| crystal | symmetry | system | theory | theoretical smallest direct gap [eV] | experiment |
|---|---|---|---|---|---|
| Mg2O3Zn | #139 | +1.6% biaxial (001) strain at constant perpendicular cell length | LDA | 3.114 | - |
| Ba4MgZnAs4 | I222 | -2.25% biaxial strain in the (001) plane, other dimensions held | GGA-PBE | 0.655 | - |
| rhombohedral BiAlO3 | R3c | -1.5% biaxial strain in the (0001) plane | GGA-PBEsol | 2.877 | - |
| Al2InN6Sc3 | #8 | - | HSEsol | 2.276 | - |
| CaHfRb2Se4 | #12 | uniaxial [100] strain of +3.6%, laterally clamped | HSE06@PBE | 1.982 | - |
| B-α CsI3Sn | - | -1% strain applied along the [001] axis | LDA | 0.300 | - |
| O6V2Zn | #5 | +1% strain applied along the [001] axis | GGA-PBEsol | 2.561 | unstrained O6V2Zn (C2/m): smallest direct gap 2.6 eV (powder, diffuse reflectance) |
| Bi4GeTe7 | #164 | - | HSE06@PBE | 0.658 | band gap 0.21 eV (electrical resistivity) |